NaCuHgSnSe₄ in I-4, #82, ε_biax = +1.2% in the (110) plane by HSE06 -> theoretical band gap 0.90 eV
ordered SrSe₀.₅Te₀.₅ in R-3m, #166 by DSH -> theoretical band gap 3.12 eV
NbZnIn₂ in P4/mmm, #123 by MACE-MPA-0 (machine-learned potential) -> formation energy 0.06 eV/atom
CaF₂ in P4₂/mnm, #136 by RS-DDH -> theoretical smallest direct gap 11.88 eV; vs experimental value: CaF2 (Fm-3m): smallest direct gap 12.1 eV (far-UV reflectance)
Nb₄RuAlN₂ in P-6m2, #187 by PBEsol -> phonon-limited resistivity at 300 K 62.4 μΩ cm
CuSiP₂ in I-42d, #122 by SCAN -> density of states within about 0.2 eV of the Fermi level 0.543 states/eV per atom
HfTaMo₄ in Cmmm, #65, lattice parameters set to TiTaMo₄ values by HSE06 -> theoretical band gap 0.00 eV
Ag₃CeBi₂ in P-3m1, #164 by PET-OMat-S (machine-learned potential) -> lowest optical phonon at the zone centre (negative if imaginary) 45.32 cm⁻¹